Computed values

* zinc-blende BN, (111)-plane biaxial strain: +1%: LDA strain-induced change in total energy 3.870 meV per atom, direction-averaged in-plane stress σ<sub>ip</sub> (positive for tension) 10.57 GPa
* C<sub>2</sub>N<sub>2</sub> [Pbca, #61], external pressure of 2 GPa: rVV10 (remark: without LO-TO splitting) highest Γ-point phonon frequency 2324 cm^-1; vs experimental value: C2N2 (Pbca) at ambient pressure: highest zone-centre phonon 2340 cm⁻¹ (20 K, Raman spectroscopy)
* ordered BaSe<sub>0.25</sub>Te<sub>0.75</sub> [Cmmm, #65], ε<sub>biax</sub> = +1.6% in the (001) plane, all other strains zero: PBEsol static dielectric constant κ 14.4
* CaTlInBr<sub>4</sub> [Cm, #8]: r2SCAN cell volume per atom 35.4 Å^3/atom
* Co<sub>5</sub>As [Cmmm, #65]: PBEsol (remark: without LO-TO splitting) highest Γ-point phonon frequency 293 cm^-1
* Hf<sub>3</sub>VCN<sub>3</sub> [Pmmm, #47], in the Hf<sub>3</sub>TiCN<sub>3</sub> lattice: LDA (remark: doubtful) magnetic moment 0.17 μB/atom
* VPd<sub>2</sub>Pt [P4/mmm, #123], (100)-plane biaxial strain: -2.4%: HSE06 (remark: doubtful: the cells may be in different spin or electronic states, so their differences needn't come from the stated change) wavenumber of the lowest-lying optical phonon at the Brillouin zone centre (negative if imaginary) 104.9 cm^-1
* Al<sub>5</sub>P<sub>3</sub>Se<sub>3</sub> [Pmm2, #25]: rSCAN computed energy gap 1.23 eV